Computed values

vdW-DF-C09 predicts that alpha-TiAu has a volume per atom of 16.6 Å³ per atom. In experiments on TiAu (Pm-3m), the volume is 17.23 Å³/atom (diffraction).

DFT-PBE gives NaCl-type SrSe a volume per atom of 31.2 Å³ per atom. Experimentally, it has a volume of 30.23 Å³/atom (diffraction).

DFT (r2SCAN) gives SiSn (P-6m2) (+0.75% biaxial strain in the (0001) plane) a volume per atom of 27.5 Å³ per atom.

DFT (LDA) gives full-Heusler HfNi2Sn a volume per atom of 14.4 Å³ per atom. When it is measured, the volume is 15.19 Å³/atom (diffraction).

PBEsol+D3(BJ) predicts that Nowotny–Juza LiZnP (external pressure of 8 GPa) has a volume per atom of 13.5 Å³ per atom. In the lab, LiZnP (F-43m) at ambient pressure shows a volume of 16.08 Å³/atom (diffraction).

DFT (LDA) gives CdCl2-type CdBr2 (uniaxial [11-20] strain of +4.5%) a volume per atom of 27.4 Å³ per atom.

DFT (r2SCAN) gives L21 TiNi2Sn (external pressure of 8 GPa) a volume per atom of 13.4 Å³ per atom. Experiment gives TiNi2Sn (Fm-3m) at ambient pressure a volume of 14.11 Å³/atom (diffraction).

MACE-MPA-0+D3(BJ) (machine-learned potential) predicts that rock-salt CaSe (Fm-3m) has a volume per atom of 25.6 Å³ per atom.

DFT-PBE gives CsCl-type CsBr (Pm-3m) a volume per atom of 42.4 Å³ per atom.

DFT-PBEsol predicts that rhombohedral CaTiO3 (R-3) has a volume per atom of 12.0 Å³ per atom. As measured, CaTiO3 (Pnma) has a volume of 11.18 Å³/atom (298 K, diffraction).

optB88-vdW predicts that tetragonal CaPd2P2 (I4/mmm) has a volume per atom of 17.1 Å³ per atom.

PW91 predicts that alpha-Zr (P63/mmc) (uniaxial [11-20] strain of +1.2%) has a volume per atom of 23.4 Å³ per atom. Experimentally, unstrained Zr (P63/mmc) has a volume of 23.28 Å³/atom (diffraction).